Calculated properties

With DFT (r2SCAN), we obtain for NaAl(CO3)(OH)2 in Imma a largest linear electro-optic coefficient of 0.00 pm/V, a largest EO figure of merit n³r of 0.00 pm/V and a largest n³r divided by the dielectric constant along the field of 0.00 pm/V.
Calculations on electrons as charge carriers in Ba₆ZrO₈ in Fm3̄m with HSE06 + SOC yield a peak τ-scaled power factor σS²/τ at 300 K under the constraint abs(S) ≥ 100 μV K⁻¹ of 9.6 ×10¹⁰ W/(m K² s).
With r2SCAN + SOC, we obtain for positive charge carriers (holes) in Ag₂In₂TeSe₃ in C2 (remark: The undoped crystal's own electrons and holes change the coefficient by 10 μV/K or more up to 10¹⁸ per cm³ at 600 K and up to 10¹⁹ at 900 K, and the second set's often at heavier doping and lower temperature too. Those values, of which some even have their sign reversed, hang on the gap, and on giving electrons and holes the same relaxation time. r2SCAN usually makes a gap too narrow. HSE06 gives these bands a gap of 0.85 eV) a thermopower S with 1e+18 carriers/cm³ at 300 K of 424 μV/K, a thermopower S with 1e+19 carriers/cm³ at 300 K of 245 μV/K, a thermopower S with 1e+20 carriers/cm³ at 300 K of 123 μV/K and a thermopower S with 1e+21 carriers/cm³ at 300 K of 48 μV/K.
With HSE06 + SOC, we obtain for electrons in Sr2Al2O5 in Ima2 a max. power factor/τ (T = 300 K) of 2.8 ×10¹⁰ W/(m K² s), a max. power factor/τ (T = 600 K) of 7.5 ×10¹⁰ W/(m K² s) and a max. power factor/τ (T = 900 K) of 13 ×10¹⁰ W/(m K² s).
With r2SCAN+U, we obtain for Cu₂Mn₃O₈ in C2/m (300 K) a third-order force as a percentage of the second-order force for classical thermal displacements of 14, a four-phonon share of heat-carrying phonon scattering in per cent of 4 and a Wigner coherence term as a percentage of total κL of 2.
With DFT (r2SCAN), we obtain for TiTa₃C₄ in Pm3̄m a superconducting transition temperature for μ* = 0.10 of 7.4 K and a superconducting transition temperature for μ* = 0.16 of 3.5 K.
Calculations on B₂AsP in I4̄2d (600 K) with DFT (r2SCAN) yield a phonon frequency at which cumulative κ_lat reaches 50% of the total of 139 1/cm and a phonon frequency at which cumulative κ_lat reaches 90% of the total of 202 1/cm.
With DFT (r2SCAN), we obtain for hauerite (manganese disulfide) in Pa3̄ a calculated energy gap of 1.1 eV. When MnS2 (Pa-3) is measured, the band gap is 2.0 eV (approximate value quoted from Zhou et al.).